DFT results

| compound | space group | case | experiment | method | remark | result |
|---|---|---|---|---|---|---|
| Ni5Sn | Cmmm | - | - | r²SCAN+rVV10 | - | ΔEf -0.06 eV/atom |
| MoSi2-type AlAu2 | I4/mmm | -0.8% [110] uniaxial strain | - | OFR2 | - | mean atomic volume 16.1 Å³ per atom |
| Ba2H2Se | I4/mmm | +0.5% equibiaxial strain in (100) | - | WC | - | energy difference ΔE with respect to the unstrained lattice 0.237 meV per atom; mean in-plane stress σ∥ (positive = tensile) 0.422 GPa |
| S2V | R-3m | lattice fixed to that of NbS2 | - | rVV10 | - | net magnetization 0.33 Bohr magnetons per atom |
| 1T-PtS2 | - | - | PtS2 (P-3m1): highest zone-centre phonon 343 cm⁻¹ (film, Raman) | SevenNet-l3i5+D3(BJ) (machine-learned potential) | without LO-TO splitting | highest-frequency Γ mode without LO–TO splitting 301 cm^-1 |
| NiRhSc2 | P4/mmm | - | - | hybrid DFT (HSE06) | - | calculated band gap 0.00 eV |
| scheelite-type CaMoO4 | I41/a | +1% equibiaxial strain in (110) | unstrained CaMoO4 (powellite, I41/a): refractive index 1.97 (at 589 nm, anisotropic crystal) | HSE06+BSE | - | binding energy of the first direct exciton 1.378 eV; E_opt (first bright exciton) 3.797 eV; n(589 nm) with excitonic effects 2.101 |
| ordered Sn0.25Ge0.375Si0.375 | Cmm2 | - | - | DFT-PBEsol | - | lattice parameter along the a axis 8.154 Å; b 8.205 Å; length of lattice vector c 5.824 Å; crystallographic density Dx 4.599 g/cm³; average nearest-neighbour interatomic distance 2.456 Å |